Q: What does PET-OMat-S+D3(BJ) (machine-learned potential) give for NaKInGaF6 (F-43m) (+1.5% shear strain between [001] and [110]) (remark: without LO-TO splitting)?
A: The maximum zone-center phonon frequency (no LO-TO splitting) is 512 cm^-1.

Q: What does r2SCAN give for cubic antiperovskite Ca3GeO (No. 221) (at p = 4 GPa) (remark: without LO-TO splitting)?
A: The maximum zone-center phonon frequency (no LO-TO splitting) is 391 cm^-1.

Task: estimate the rigid-ion Morse (force field) result for Sr2MnO3 (No. 71) (-0.5% uniaxial deformation along [010]) (remark: doubtful: it relaxed to a cell whose proportions differ from the given one's by over 8%; without LO-TO splitting).
Answer: maximum zone-center phonon frequency (no LO-TO splitting) 587 cm^-1

Q: What does PET-OMAD-S (machine-learned potential) give for GeSi5 (No. 36) (remark: without LO-TO splitting)?
A: The maximum zone-center phonon frequency (no LO-TO splitting) is 510 cm^-1.

Task: estimate the PET-MAD-S 1.6 (machine-learned potential) result for Ba2AgAs (No. 166) (remark: without LO-TO splitting).
Answer: maximum zone-center phonon frequency (no LO-TO splitting) 132 cm^-1

Q: What does PET-OMAD-S (machine-learned potential) give for AgGa3As2Te2 (No. 115) (remark: without LO-TO splitting)?
A: The maximum zone-center phonon frequency (no LO-TO splitting) is 248 cm^-1.

Q: What does PBEsol give for Sr3NF3 (No. 11) (remark: without LO-TO splitting)?
A: The maximum zone-center phonon frequency (no LO-TO splitting) is 432 cm^-1.

Task: estimate the PBEsol result for HfNb2Au9 (No. 164) (keeping the Nb2VAu9 lattice) (remark: doubtful: a missing or small moment may come from starting with too little spin, or none; without LO-TO splitting).
Answer: maximum zone-center phonon frequency (no LO-TO splitting) 159 cm^-1

Q: What does MACE-MPA-0+D3(BJ) (machine-learned potential) give for Ba3SiO (No. 74) (remark: without LO-TO splitting)?
A: The maximum zone-center phonon frequency (no LO-TO splitting) is 291 cm^-1.

Q: What does r2SCAN give for CsCl-type VFe (remark: doubtful; without LO-TO splitting)?
A: The maximum zone-center phonon frequency (no LO-TO splitting) is 198 cm^-1.

Task: estimate the PET-OMat-S (machine-learned potential) result for MnAlSn (No. 107) (remark: without LO-TO splitting).
Answer: maximum zone-center phonon frequency (no LO-TO splitting) 345 cm^-1

Task: estimate the vdW-DF3-opt2 result for Na2CsNbO4 (No. 121) (-2% isotropic strain within the (001) plane) (remark: without LO-TO splitting).
Answer: maximum zone-center phonon frequency (no LO-TO splitting) 796 cm^-1

Q: What does HSE06 give for Pd2In3 (P-3m1) (+2.4% uniaxial strain along [0001], other dimensions held) (remark: doubtful: the k-mesh, or the interpolation on it, may be too coarse; without LO-TO splitting)?
A: The maximum zone-center phonon frequency (no LO-TO splitting) is 160 cm^-1.

Q: What does PBEsol give for Ca2MgSe3 (No. 164) (remark: without LO-TO splitting)?
A: The maximum zone-center phonon frequency (no LO-TO splitting) is 286 cm^-1.

Task: estimate the PBEsol result for W5Cr (No. 123) (remark: without LO-TO splitting).
Answer: maximum zone-center phonon frequency (no LO-TO splitting) 295 cm^-1

Task: estimate the PBEsol result for MgBeGe2P4 (No. 82) (+1% isotropic strain within the (110) plane) (remark: without LO-TO splitting).
Answer: maximum zone-center phonon frequency (no LO-TO splitting) 523 cm^-1

Q: What does r2SCAN give for LaAlSi (No. 187) (remark: without LO-TO splitting)?
A: The maximum zone-center phonon frequency (no LO-TO splitting) is 420 cm^-1.
In the lab, LaAlSi (body-centered tetragonal, LaPtGe-type, I41md) shows a highest zone-centre phonon of 422 cm⁻¹ (single crystal, 300 K, polarized Raman spectroscopy).

Task: estimate the PET-OMat-S (machine-learned potential) result for La4CuIn3 (Pmm2) (-1% uniaxial strain along [010]) (remark: without LO-TO splitting).
Answer: maximum zone-center phonon frequency (no LO-TO splitting) 147 cm^-1

Task: estimate the PBEsol result for polar orthorhombic HfO2 (No. 29) (-3% isotropic strain within the (001) plane) (remark: without LO-TO splitting).
Answer: maximum zone-center phonon frequency (no LO-TO splitting) 772 cm^-1
When unstrained HfO2 (monoclinic, P21/c) is measured, the highest zone-centre phonon is 774 cm⁻¹ (highest Raman-active mode, Raman spectroscopy).

Q: What does HSE06 give for Li2CdI4 (No. 111) (remark: without LO-TO splitting)?
A: The maximum zone-center phonon frequency (no LO-TO splitting) is 290 cm^-1.

Task: estimate the PBEsol result for Ac2SeSBr2 (No. 115) (+0.5% isotropic strain within the (001) plane) (remark: without LO-TO splitting).
Answer: maximum zone-center phonon frequency (no LO-TO splitting) 209 cm^-1

Q: What does HSE06 give for MnAl (No. 221) (remark: without LO-TO splitting)?
A: The maximum zone-center phonon frequency (no LO-TO splitting) is 282 cm^-1.

Q: What does HSE06 give for CdAgPt2In2 (P-4m2) (remark: without LO-TO splitting)?
A: The maximum zone-center phonon frequency (no LO-TO splitting) is 160 cm^-1.

Q: What does HSE06 give for LiSr2LaSe4 (No. 10) (remark: without LO-TO splitting)?
A: The maximum zone-center phonon frequency (no LO-TO splitting) is 204 cm^-1.

Q: What does r2SCAN give for PtCo2Pd (No. 99) (keeping the FeCo2Pd lattice) (remark: doubtful: it relaxed to a cell whose proportions differ from the given one's by over 8%; without LO-TO splitting)?
A: The maximum zone-center phonon frequency (no LO-TO splitting) is 303 cm^-1.

Q: What does PBEsol give for Sr4MgS5 (No. 139) (remark: without LO-TO splitting)?
A: The maximum zone-center phonon frequency (no LO-TO splitting) is 340 cm^-1.

Task: estimate the r2SCAN result for Ti2TaSb (No. 123) (remark: without LO-TO splitting).
Answer: maximum zone-center phonon frequency (no LO-TO splitting) 258 cm^-1

Task: estimate the PET-OMat-S (machine-learned potential) result for Lu3GaC (No. 221) (remark: without LO-TO splitting).
Answer: maximum zone-center phonon frequency (no LO-TO splitting) 384 cm^-1

Task: estimate the LDA result for antiperovskite Ca3SnO (Pm-3m) (remark: without LO-TO splitting).
Answer: maximum zone-center phonon frequency (no LO-TO splitting) 314 cm^-1

Task: estimate the rVV10 result for 1T-SnSe2 (No. 164) (remark: without LO-TO splitting).
Answer: maximum zone-center phonon frequency (no LO-TO splitting) 221 cm^-1

Q: What does r2SCAN give for Ag3PO4 (P-3m1) (+1% uniaxial strain along [11-20]) (remark: without LO-TO splitting)?
A: The maximum zone-center phonon frequency (no LO-TO splitting) is 1000 cm^-1.

Task: estimate the r2SCAN+D3(BJ) result for wurtzite AlN (+1.12% shear, axes [0001] and [11-20]) (remark: without LO-TO splitting).
Answer: maximum zone-center phonon frequency (no LO-TO splitting) 748 cm^-1
Experimentally, AlN (F-43m) has a highest zone-centre phonon of 646 cm⁻¹ (film, infrared spectroscopic ellipsometry).